Computed values

compound, symmetry, case, theory, remark, result, measured
In₃Ga₈CmF₃₆, "P321, no. 150", -, DFT-r2SCAN, -, ρ_calc 4.94 g/cc; decomposition energy ΔEd (compound minus competing phases) 37 meV atom⁻¹; E_coh per atom 4.32 eV atom⁻¹, -
B4 Fe4 Ga1, "Immm, no. 71", -, DFT-r2SCAN, -, magnetic moment per atom 0.78 μB per atom, -
C2 Nb4 Zn1, "P6₃/mmc, no. 194", -, DFT-r2SCAN, -, ρ_calc 7.61 g/cc; decomposition energy ΔEd (compound minus competing phases) 62 meV atom⁻¹; E_coh per atom 6.54 eV atom⁻¹; DOS at the Fermi level 0.37 per eV per atom, -
Sr4MgSiTe2Se, P63/mmc, -, r²SCANh, -, formation energy per atom -1.58 eV atom⁻¹, -
Ag1 Cs1 S3 Zr1 (1 1 0) surface, "P2₁/m, no. 11", -, DFT-r2SCAN, -, surface energy per unit area 0.36 J/m^2, -
ThCoNiGa2, P4/nmm, -, DFT-r2SCAN, -, volume 16.8 Å³/atom, -
As1 B2 Cd2 Rh5, "P4/mbm, no. 127", -, DFT (LDA), -, theoretical band gap 0.00 eV, -
Cu1 F1 S1 Sr1, "P4/nmm, no. 129", -, HSEsol, -, volume 16.3 Å³/atom, volume = 16.94 Å³/atom (diffraction)
Mo3 O22 V4 W1, "P1, no. 1", -, DFT-r2SCAN, -, ρ_calc 3.97 g/cc; decomposition energy ΔEd (compound minus competing phases) 29 meV atom⁻¹; E_coh per atom 5.80 eV atom⁻¹, -
Br2 Cd1 Cl3 Tl3 (1 0 0) surface, "C2/m, no. 12", -, r²SCAN+rVV10, -, surface energy per unit area 0.20 J/m^2, -
UZrC2, I41/amd, -, DFT-r2SCAN, -, max. atomic moment 0.68 Bohr magnetons; magnetization 0.00 T; unsigned degree of spin polarisation at EF 0.00 %; energy change from FM to the most stable non-FM ordering -7 meV per magnetic atom, -
Al1 Ir1 Li1 Nb1, "F4̄3m, no. 216", -, DFT-HSE06, -, theoretical Eg^dir 1.52 eV; theoretical band-gap energy (incl. SOC) 0.64 eV, -
B11 Ti6 Tl1, "R3m, no. 160", -, DFT-r2SCAN, -, formation energy per atom -1.00 eV atom⁻¹, -
P2 S2 Sc2 Tl1 Zr1, "P6₃/mmc, no. 194", -, DFT-r2SCAN, -, formation energy per atom -1.60 eV atom⁻¹, -
Ca1 Ni2 O4, "Cmcm, no. 63", -, DFT-r2SCAN, -, formation energy per atom -1.68 eV atom⁻¹, -
MgSiSb2, I-42d, -, HSEsol, -, volume 29.4 Å³/atom, -
Ba3Tb2O4(O2)2, Cmce, -, DFT-r2SCAN, -, B0 89 GPa, -
NdMn6Ge6, P6/mmm, -, DFT-r2SCAN, 4f moments left out; the magnetic order is undecided, max. atomic moment 2.51 Bohr magnetons; magnetization 0.00 T; unsigned degree of spin polarisation at EF 0.00 %; energy change from FM to the most stable non-FM ordering -14 meV per magnetic atom, -
AgBe2AlTe4, Pmn21, -, DFT-HSE06, -, theoretical Eg^dir 2.67 eV, -
Zr2Sn2C, P-3m1, -, DFT-r2SCAN, -, magnetic moment per atom 0.00 μB per atom, -
C1 N4 Sc2 Ti3, "Cmcm, no. 63", -, DFT-r2SCAN, -, shear modulus μ 195 GPa; modulus of elasticity 464 GPa, -
NiIrSi4, I41/amd, -, DFT-r2SCAN, -, formation energy per atom -0.48 eV atom⁻¹, -
C24 Cu1 Zr28, "R3̄, no. 148", spin polarisation off, DFT-r2SCAN, -, formation energy per atom -0.94 eV atom⁻¹, -
Ba1 S1 Sb2 Sc2 Zr2, "I4/mmm, no. 139", -, DFT-r2SCAN, -, shear modulus μ 35 GPa; modulus of elasticity 91 GPa, -
Ca2MgCdS4, P2/m, -, r²SCAN+rVV10, -, magnetic moment per atom 0.00 μB per atom, -
Cd3 Co3 Sc4, "P4/mmm, no. 123", -, DFT-r2SCAN, -, ρ_calc 6.43 g/cc; decomposition energy ΔEd (compound minus competing phases) 31 meV atom⁻¹; E_coh per atom 3.63 eV atom⁻¹; DOS at the Fermi level 0.22 per eV per atom, -
Ag1 Au2 Li1 O6 Ti2, "C2/m, no. 12", -, DFT-r2SCAN, -, decomposition energy ΔEd (compound minus competing phases) 18 meV atom⁻¹; E_coh per atom 5.16 eV atom⁻¹, -
Fe8 Pt1, "I4/mmm, no. 139", -, DFT-r2SCAN, -, shear modulus μ 65 GPa; modulus of elasticity 175 GPa, -
Ge20 Si3, "Pm3̄n, no. 223", -, DFT-r2SCAN, -, ρ_calc 4.39 g/cc; decomposition energy ΔEd (compound minus competing phases) 64 meV atom⁻¹; E_coh per atom 3.92 eV atom⁻¹, -
Ca3 Ge1 I2, "C2/m, no. 12", -, r²SCAN+rVV10, -, ρ_calc 3.78 g/cc; decomposition energy ΔEd (compound minus competing phases) 20 meV atom⁻¹; E_coh per atom 3.56 eV atom⁻¹, -
Cu7Te6, P-3m1, -, r²SCAN+rVV10, -, ρ_calc 7.03 g/cc; decomposition energy ΔEd (compound minus competing phases) 65 meV atom⁻¹; E_coh per atom 3.39 eV atom⁻¹; DOS at the Fermi level 0.61 per eV per atom, -
CuAgAl, P4/nmm, (110) surface, DFT-r2SCAN, -, surface energy per unit area 1.04 J/m^2, -